Computed values

Compound  Symmetry  Case  Method  Remark  Atomic volume [Å³/atom]  observed
hexagonal Ti4SnPN2  #187  -  r2SCAN+SOC  -  13.2  -
Ag2CoBr4  I-42m  -  HSE  -  32.6  -
rhombohedral HgZn3Se2Te2  #160  -  CAM-B3LYP+SOC  -  27.6  -
cubic LaGa2  #227  -  AM05  -  20.9  LaGa2 (P6/mmm): volume 23.72 Å³/atom (293 K, diffraction)
orthorhombic SrCdCu4O6  #25  +1.2% biaxial strain parallel to (001)  GGA-PBEsol  -  12.5  -
orthorhombic AgNCO  #63  -  vdW-DF2  doubtful: it relaxed to a cell whose proportions differ from the given one's by over 8%  16.8  -
tetragonal Sr2Ir2AlSi  #99  -  HSE  -  23.8  -
rhombohedral BaMg2Zn  #160  -  MACE-MPA-0 (machine-learned potential)  -  31.5  -
tetragonal BaCrNiAs2  #119  at a pressure of 4 GPa  SevenNet-l3i5 (machine-learned potential)  -  19.8  -
tetragonal Sc3Ni2Ga  #123  -  GGA-PBEsol  -  16.2  -
tetragonal HfNbZn6  #123  -  GAM  -  16.2  -
3R-TaSe2  R3m  at 6 GPa  BEEF-vdW  -  20.6  TaSe2 (P63/mmc) at ambient pressure: volume 21.58 Å³/atom (diffraction)